DFT results

trigonal Se (P3121), +2% biaxial strain in the (0001) plane
functional: PBE+D3(BJ)
remark: doubtful
average high-frequency dielectric constant: 18.05
long-wavelength refractive index n∞ averaged over polarisation directions: 4.248
experiment: unstrained Se (gray (trigonal), P3121): electronic permittivity = 11.6 (along c, high frequency); unstrained Se (trigonal, class 32, P3121): refractive index = 2.737 (single crystal, at 1150 nm, in the basal plane)

WS2 (P63/mmc), +2.4% biaxial strain in the (0001) plane
functional: DFT (LDA)
average high-frequency dielectric constant: 12.20
long-wavelength refractive index n∞ averaged over polarisation directions: 3.492
experiment: unstrained WS2 (3R, R3m): electronic permittivity = 6.8 (along c, 77 K, derived from reflectance at 0.83 um, liquid-nitrogen temperature); unstrained WS2 (layered, uniaxial, P63/mmc): refractive index = 2.44 (at 1550 nm, along c, spectroscopic ellipsometry)